Calculated properties

When a (001)-oriented surface of monteponite (CdO) (7.2 Å film) is calculated with PBE+D3(BJ), the work function φ is 5.06 eV.
When the InAlO₃ (101̄0) surface [P6₃/mmc, No. 194] (11.3 Å film) is calculated with PBE0@PBE, the ionization energy is 7.21 eV.
We ran PBEsol on the (001) surface of CoTa2O6 [P42/mnm] (4.5 Å film) and found that its net spin moment is 0.33 μB per atom.
When a neutral magnesium-site vacancy in MgScB₄ [Pmmm, No. 47] (24-atom cell, from the pure elements) is calculated with MACE-MPA-0 (machine-learned potential), the formation enthalpy is 2.33 eV.
When In₂Ga₉GeAs₁₂ [P3m1, No. 156] (middle pair) is calculated with MACE-MPA-0 (machine-learned potential), the pairwise interaction energy ΔE_int (positive = repulsive) is 0.046 eV.
We ran MACE-MPA-0 (machine-learned potential) on Ta₂Nb₂C₃ [R3m, No. 160] and found that its elastic constant C44 is 31.65 GPa.
When Zn4SeS3 [P-43m] is calculated with PBE (remark: doubtful: it includes the strain energy of another functional's geometry), the enthalpy of mixing ΔH_mix from the F4̄3m end members ZnS and ZnSe is 7.573 meV atom⁻¹.
We ran PBE+D3(BJ) on arsenic on the selenium site (site 1 of 3) in HfZrSSe₃ [P3m1, No. 156] (1 in 12) (remark: doubtful) and found that its total spin moment per cell is 0.310 Bohr magnetons and its maximum local spin moment is 0.045 Bohr magnetons.
We ran PBEsol on the (10-10) surface of Sn2PbS3 [P-3m1] (3.6 Å film) (remark: doubtful: it includes the strain energy of another functional's geometry) and found that its surface energy per unit area is 0.58 J m-2.
We ran MACE-MPA-0 (machine-learned potential) on tin on the gallium site in CuAu-ordered In₀.₅Ga₀.₅P [P4̄m2, No. 115] (1 in 8) and found that its ΔE_sub is 0.99 eV.
Experiment gives the (110) surface of GaP (F-43m) an ionisation energy of 6.01 eV ((110) face). We ran PBEsol on the zinc blende GaP (110) surface [F4̄3m, No. 216] (13.5 Å film) and found that its ionization energy is 5.30 eV.
Measurements on Fe (phase not stated) find a mean surface energy of 1.95 J/m² (crystal-vapor). We ran PBE on the (001) surface of Fe [Fm-3m] (8.5 Å film) (remark: doubtful: it includes the strain energy of another functional's geometry) and found that its surface energy per unit area is 3.40 J m-2.
We ran r²SCAN on the hexagonal NiS (112̄0) surface (6.8 Å film) and found that its DOS near E_F (about ±0.4 eV) is 0.952 states/eV per atom.
When neutral tellurium on the manganese site in MnZnTe₂ [R3m, No. 160] (28-atom cell, from the pure elements) is calculated with LDA (remark: not the ground state; doubtful: it includes the strain energy of another functional's geometry), the formation enthalpy is -0.24 eV.
When the ordered W₀.₅Mo₀.₅Si₂ (110) surface [C2/m, No. 12] (8.9 Å film) is calculated with PBE, the work function φ is 4.99 eV.
Experimentally, GeSe (Pnma) has a smallest direct gap of 1.52 eV (nanostructure, 4 layers, diffuse reflectance). When a sheet of alpha-GeSe [Pnma, No. 62] (1 layer) is calculated with HSE06, the computed min. direct gap is 1.599 eV.